[DFT (PBE)] ThFe5 [P6/mmm]: volume = 14.9 Å3/atom; vs measured: volume = 15.34 Å³/atom (diffraction)
[r2SCAN+rVV10] RbLiHgCl4 [Ama2]: computed energy band gap = 3.46 eV
[HSE06 hybrid DFT] CsMo3Se3 [P6_3/m]: calculated density = 5.89 g/cm3; vs measured: density = 6.15 g/cm³ (X-ray density)
[DFT (PBE)] TlYS2 [R-3m]: magnetic moment per atom = 0.00 μB per atom